Simulation summary

compound; symmetry; system; theory; formation energy [eV per atom]; experiment
TlOs2O4(PO4); P1, #1; -; r2SCAN; -1.45; -
Pt3Ga7; Im-3m; -; PBE; -0.53; -
6H-RbNiF3; -; -; r2SCAN+U; -2.65; -
Mg3Sn2P4Te; P1, #1; -; r2SCAN; -0.50; -
Rb2PtSe5; P21/m, #11; -; r2SCAN+rVV10; -0.72; -
CsRbNa2H4; Cmc21, #36; -; r2SCAN; -0.23; -
ZnCoSi2O6; R3; -; r2SCAN+U; -2.38; -
TiMn2AlC2; P63/mmc, #194; -; r2SCAN; -0.46; -
MgBeZnAs2; P3m1, #156; -; r2SCAN+rVV10; -0.37; -
Lu2CO; R-3m, #166; -; r2SCAN; -2.01; -
ZrNiGa; P-62m; -; r2SCAN; -0.69; -
Heusler Ru2TiGa; -; -; r2SCAN; -0.68; -
TlAgCd2S4; I-4, #82; -; PBEsol; -0.38; -
Cs2CdPdCl6; Fm-3m; -; r2SCAN; -1.55; -
LaRuSi3; I4mm, #107; -; r2SCAN; -0.73; -
LiNi2F5; I41/amd; -; r2SCAN; -2.39; -
rock-salt LaSb; Fm-3m, #225; -; r2SCAN+rVV10; -1.52; formation enthalpy = -261.1 kJ/mol, or -1.353 eV/atom (300 K, direct-reaction isoperibol calorimetry)
ThNiPN; P4/nmm, #129; -; r2SCAN; -1.38; -
RePdPt7Pb; I4/mmm, #139; -; r2SCAN; -0.11; -
NaCuTe; P-43m, #215; -; r2SCAN; -0.38; -
La2CeAs3; P-3m1; -; r2SCAN; -1.81; -
KCeHg4; F-43m; -; PBE; -0.12; -
Cs2Fe2U3O13; R-3m; -; r2SCAN+U; -2.64; -
TaVMo2B4; Amm2; -; r2SCAN; -0.71; -
KCu4MgV3O13; P21/m, #11; -; r2SCAN; -1.95; -
AlCl3; C2/m, #12; -; r2SCAN+rVV10; -1.86; formation enthalpy = -166.2 kcal/mol (298 K)
CsMg2Si2; I4/mmm, #139; -; r2SCAN; 0.01; -
YCo2Si5; P4mm, #99; -; r2SCAN; -0.46; -
TaNi3; P4/mmm, #123; non-spin-polarized; r2SCAN; -0.32; -
YCuTe2; P-3m1, #164; -; r2SCAN; -1.03; -
KAlBr4; Pnna; -; r2SCAN+rVV10; -1.57; -
T′-Pr2CuO4; I4/mmm, #139; -; r2SCAN; -2.81; -